When a Sn substitutional on Al (SnAl) in GaAl (R-3m, #166) (site fraction 1/16) is calculated with DFT-PBE, the lattice parameter a is 2.935 Å, the lattice constant c is 14.41 Å, the average distance from the dopant site to its 12 nearest neighbors is 3.025 Å and the volume change per atom is 2.539 %.

When CuBi2 (I4/mcm) is calculated with DFT-PBEsol, the lattice parameter a is 7.087 Å and the lattice constant c is 5.583 Å.

When Sn3Se2Te (P-3m1, #164) is calculated with DFT-PBEsol, the lattice parameter a is 4.281 Å and the lattice constant c is 10.48 Å.

We ran DFT-PBEsol on C substituting for B (site 1 of 4) in Fe3NiB4 (Pm) (12.5% C) and found that its lattice parameter a is 3.957 Å, its unit-cell edge length b is 2.904 Å, its lattice constant c is 5.323 Å, its average distance from the dopant site to its 2 nearest neighbors is 1.720 Å and its volume change per atom is -0.791 %.

When a P substitutional on C (PC) (site 6 of 6) in SnSi5C6 (P3m1, #156) (5.56% P-doped) is calculated with DFT-PBE, the lattice parameter a is 3.211 Å, the lattice constant c is 15.84 Å, the average distance from the dopant site to its 3 nearest neighbors is 2.224 Å and the volume change per atom is 3.251 %.

We ran DFT-PBEsol on GeSSe (C2, #5) and found that its lattice parameter a is 10.88 Å, its unit-cell edge length b is 5.773 Å and its lattice constant c is 5.576 Å.

When PbSe (Fm-3m) is measured, a = 6.127 Å (NaCl type, 300 K). We ran DFT-PBE on rock-salt lead(II) selenide and found that its lattice parameter a is 6.208 Å.

Measurements on ZrGeO4 (I41/a) find a = 4.87, c = 10.57 Å (scheelite type). When ZrGeO4 (zirconium orthogermanate) (I41/a, #88) is calculated with DFT-PBEsol, the lattice parameter a is 4.869 Å, the lattice constant c is 10.54 Å, the density is 6.061 g/cm³, the mean nearest-neighbour distance is 1.840 Å and the mean nearest-neighbour (NN) distance of germanium for a coordination number of 4 is 1.780 Å.

When Y2PCl3 (P4/mmm, #123) is calculated with DFT-PBEsol, the lattice parameter a is 5.471 Å, the lattice constant c is 5.230 Å, the density is 3.342 g/cm³, the mean nearest-neighbour distance is 2.655 Å and the mean nearest-neighbour (NN) distance of chlorine for a coordination number of 2 is 2.655 Å.

When a S substitutional on N (SN) (site 1 of 6) in Hf3TaNb2N6 (P3m1, #156) (16.7% S-doped) is calculated with DFT-r2SCAN, the lattice parameter a is 3.073 Å, the lattice constant c is 17.51 Å, the average distance from the dopant site to its 6 nearest neighbors is 2.587 Å and the volume change per atom is 7.535 %.

Measurements on PdTe (P63/mmc) find a = 4.152, c = 5.672 Å (powder XRD) and a density of 9.18 g/cm³ (kotulskite, nickeline type). When kotulskite (palladium monotelluride) is calculated with DFT-PBE, the lattice parameter a is 4.214 Å, the lattice constant c is 5.732 Å, the density is 8.819 g/cm³, the mean nearest-neighbour distance is 2.823 Å and the shortest nearest-neighbor distance is 2.823 Å.

When NbReSi (P31m, #157) is calculated with DFT-r2SCAN, the lattice parameter a is 6.829 Å and the lattice constant c is 3.307 Å.

We ran DFT-PBE on substitutional Sb (SbSi) in hexagonal diamond elemental silicon (P63/mmc, #194) (site fraction 1/36) and found that its lattice parameter a is 3.880 Å, its lattice constant c is 6.361 Å, its average distance from the dopant site to its 4 nearest neighbors is 2.588 Å and its volume change per atom is 1.488 %.

When an Al substitutional on Si (AlSi) (site 2 of 2) in RuNiSi2 (Pmn21, #31) (6.25% Al-doped) is calculated with DFT-PBE, the lattice parameter a is 3.045 Å, the unit-cell edge length b is 5.498 Å, the lattice constant c is 6.242 Å, the average distance from the dopant site to its 8 nearest neighbors is 2.523 Å and the volume change per atom is 0.481 %.

When CuInSSe (R3m, #160) is calculated with DFT-PBE, the lattice parameter a is 4.024 Å and the lattice constant c is 20.10 Å.

We ran DFT-PBEsol on GaAl5As6 (Pmm2) and found that its lattice parameter a is 4.019 Å, its unit-cell edge length b is 12.06 Å and its lattice constant c is 5.668 Å.

We ran DFT-r2SCAN on willemite-II Si3N4 (I-43d) and found that its lattice parameter a is 6.442 Å.

When B substituting for C in Ti2CSn MAX phase (P63/mmc) (under +1.6% of biaxial strain in the (0001) plane (on the ordered crystal's own axes), 12.5% B) is calculated with DFT-PBEsol, the lattice parameter a is 3.190 Å, the lattice constant c is 13.56 Å, the average distance from the dopant site to its 6 nearest neighbors is 2.186 Å and the volume change per atom is 0.326 %.

When a Bi substitutional on Zn (BiZn) (next to 3 S and 1 Se) in Zn2SSe (R3m, #160) (site fraction 1/14) is calculated with DFT-PBEsol, the lattice parameter a is 3.947 Å, the lattice constant c is 19.20 Å, the average distance from the dopant site to its 4 nearest neighbors is 2.814 Å and the volume change per atom is 3.868 %.

We ran r2SCAN+rVV10 on a Mo substitutional on Sn (MoSn) (next to 6 S) in SnSSe (P3m1, #156) (site fraction 1/8) and found that its lattice parameter a is 3.749 Å, its lattice constant c is 11.97 Å, its average distance from the dopant site to its 6 nearest neighbors is 2.455 Å and its volume change per atom is -1.824 %.

When LiCoAs (P4/nmm, #129) is calculated with DFT-PBE, the lattice parameter a is 3.750 Å, the lattice constant c is 6.107 Å, the density is 5.446 g/cm³, the mean nearest-neighbour distance is 2.459 Å and the shortest nearest-neighbor distance is 2.347 Å.

We ran DFT-PBE on a Ga substitutional on Si (GaSi) in Cr3Si (trichromium silicide) (Pm-3n, #223) (25% Ga-doped) and found that its lattice parameter a is 4.533 Å, its average distance from the dopant site to its 12 nearest neighbors is 2.560 Å and its volume change per atom is 1.340 %.

When Na2SO4 (Fddd) is measured, a = 5.868, b = 9.829, c = 12.302 Å (diffraction, on the paper's own axes) and the density is 2700 kg/m³ (323 to 373 K). We ran DFT (LDA) on thenardite (anhydrous sodium sulfate) (Fddd, #70) and found that its lattice parameter a is 5.755 Å, its unit-cell edge length b is 9.539 Å, its lattice constant c is 12.06 Å, its density is 2.851 g/cm³, its mean nearest-neighbour distance is 1.707 Å and its shortest nearest-neighbor distance is 1.482 Å.

We ran PBE+D3(BJ) on Bi2Sb2SeTe5 (Pm, #6) and found that its lattice parameter a is 7.437 Å, its unit-cell edge length b is 4.287 Å, its lattice constant c is 10.27 Å, its density is 7.193 g/cm³, its mean nearest-neighbour distance is 2.993 Å and its lattice parameter β (conventional cell) is 103.6 degrees.

When a Bi substitutional on Se (BiSe) (site 2 of 3) in Pt3SSe5 (R3, #146) (20% Bi-doped) is calculated with r2SCAN+D3(BJ), the lattice parameter a is 6.563 Å, the lattice constant c is 15.20 Å, the average distance from the dopant site to its 3 nearest neighbors is 2.725 Å and the volume change per atom is 1.633 %.

Experimentally, Sc2Al (P63/mmc) has a = 4.888, c = 6.166 Å (Ni2In type, powder, X-ray diffraction). We ran DFT-PBE on Sc2Al (P63/mmc) and found that its lattice parameter a is 4.900 Å, its lattice constant c is 6.162 Å, its density is 3.030 g/cm³, its mean nearest-neighbour distance is 2.913 Å and its shortest nearest-neighbor distance is 2.829 Å.

We ran DFT-PBE on As substituting for Si (next to 4 Co) in Co2NiSi6 (P-3m1) (1 in 24) and found that its lattice parameter a is 3.820 Å, its lattice constant c is 9.306 Å, its average distance from the dopant site to its 4 nearest neighbors is 2.352 Å and its volume change per atom is 0.995 %.

When a Si substitutional on N (SiN) (next to 3 Al and 1 Sc) in ScAlN2 (P3m1, #156) (site fraction 1/18) is calculated with DFT-PBEsol, the lattice parameter a is 3.385 Å, the lattice constant c is 5.165 Å, the average distance from the dopant site to its 4 nearest neighbors is 2.407 Å and the volume change per atom is 4.472 %.

Experiment gives Na2CdPb (F-43m) a = 7.39 Å (diffraction). We ran DFT-PBE on Na2CdPb (F-43m, #216) and found that its lattice parameter a is 7.519 Å, its density is 5.713 g/cm³, its mean nearest-neighbour distance is 3.256 Å and its shortest nearest-neighbor distance is 3.256 Å.

We ran DFT (LDA) on TaNb3CN3 (P4mm, #99) and found that its lattice parameter a is 3.075 Å, its lattice constant c is 8.869 Å, its density is 10.17 g/cm³, its mean nearest-neighbour distance is 2.175 Å and its mean nearest-neighbour (NN) distance of niobium for a coordination number of 6 is 2.195 Å.

We ran DFT-PBE on a Ge substitutional on Si (GeSi) in LuRu2Si2 (I4/mmm, #139) (site fraction 1/10) and found that its lattice parameter a is 4.166 Å, its lattice constant c is 9.506 Å, its average distance from the dopant site to its 5 nearest neighbors is 2.449 Å and its volume change per atom is 0.728 %.

When a Li substitutional on Pt (LiPt) (4-fold site) in jacutingaite (Pt2HgSe3) (site fraction 1/12) is calculated with DFT-r2SCAN, the lattice parameter a is 7.440 Å, the lattice constant c is 5.380 Å, the average distance from the dopant site to its 4 nearest neighbors is 2.563 Å and the volume change per atom is -0.236 %.